{"compound": "AlNi", "space_group": "R-3m, rhombohedral", "system": "+3% biaxial strain parallel to (0001)", "method": "EAM (force field)", "volume per atom [Å³/atom]": 12.7, "lab value": "unstrained AlNi (Pm-3m): volume 11.96 Å³/atom (diffraction)"}
{"compound": "Fe2PtPd", "space_group": "Cmmm", "system": "at 8 GPa", "method": "DFT (LDA)", "density of states within about 0.2 eV of the Fermi energy [states/eV per atom]": 0.652, "⟨v_F⟩ [10⁵ m/s]": 4.308, "spin polarization near E_F [%]": -38.33, "largest atomic spin magnetic moment [Bohr magnetons]": 2.795}
{"compound": "Zr2Ti3N5", "space_group": "I4/mmm", "system": "+1.5% biaxial strain in the (001) plane, other dimensions held", "method": "DFT-PBE", "density of states within about 0.2 eV of the Fermi energy [states/eV per atom]": 0.457, "strain-induced change in total energy [meV/atom]": 9.586, "direction-averaged in-plane stress σ_ip (positive for tension) [GPa]": 8.876}
{"compound": "ordered Ge0.125Si0.875C", "space_group": "P3m1, trigonal", "method": "DFT-PBE", "electron band mass [m_e]": 0.36}
{"compound": "InP", "space_group": "R-3m", "system": "at 12 GPa", "method": "revPBE+D3(BJ)", "electron band mass [m_e]": 0.22, "lab value": "InP (F-43m) at ambient pressure: electron mass 0.077 m_e (conductivity)"}
{"compound": "ordered Hf0.5Zr0.5N", "space_group": "P-1, triclinic", "method": "DFT-PBE", "density of states within about 0.4 eV of the Fermi energy [states/eV per atom]": 0.306}
{"compound": "Fe3Ta4O13", "space_group": "Cm, monoclinic", "method": "DFT-r2SCAN", "largest atomic spin magnetic moment [Bohr magnetons]": 3.560}
{"compound": "Zn2Ge2AsP3", "space_group": "C2, monoclinic", "system": "3 GPa", "method": "HSE06@PBE", "calculated bandgap [eV]": 1.77}